Calculated properties

RuCuBC [Amm2] / PBEsol / a-axis length 2.733 Å / b-axis length 3.519 Å / c 7.493 Å / mass density 8.636 g cm⁻³ / average nearest-neighbor distance 1.881 Å / shortest nearest-neighbor distance 1.618 Å
TiNbCN [P-6m2], neutral Nb vacancy (next to 5 C), supercell of 36 atoms / AM05 / density of states N(E) averaged over approximately E_F ± 0.4 eV 0.402 states/eV per atom
TiO2 (titanium oxide), (110)-oriented film, thickness ~8 Å, S replacing the outermost O atoms / PBE / work function φ 5.0 eV
HfMoCN [P3m1], (11-20) surface, 8.9 Å film / PBE / work function φ 4.0 eV
intermetallic MgAg(10-10) surface [R-3m], 5.2 Å thick film / PBEsol / surface energy per unit area 0.9 J m⁻²
intermetallic Sc2Ni2In [P4/mbm], neutral Sc on the In site, supercell of 30 atoms / MS2 (remark: doubtful: the average over energy may be far from the value at the Fermi level itself, and can even change the other way) / density of states N(E) averaged over approximately E_F ± 0.4 eV 0.698 states/eV per atom
MgHgSi2S6 [R3] / MACE-MPA-0 (machine-learned potential) / atomic volume 19 Å3/atom
HfZr3Si4S4 [I4mm] / revPBE / theoretical energy gap between occupied and unoccupied states 0.000 eV
RuSe2 [Pa-3] / SCAN (remark: doubtful: it includes the strain energy of another functional's geometry) / ΔE_f -0.5 eV atom⁻¹; vs experiment: formation enthalpy -162.1 kJ/mol (298.15 K, static decomposition pressures)
NaLiBa2Ca4N2 [Amm2] / PET-OMAD-S (machine-learned potential) / ΔE_f -0.4 eV atom⁻¹
Pb2Sn4Se3Te3(1 1 0) surface [P2/m], 11.3 Å thick film / r2SCAN / ionization energy 4.6 eV
TlGaSeTe [P63mc] / LDA (remark: doubtful) / density of states N(E) averaged over approximately E_F ± 0.2 eV 0.123 states/eV per atom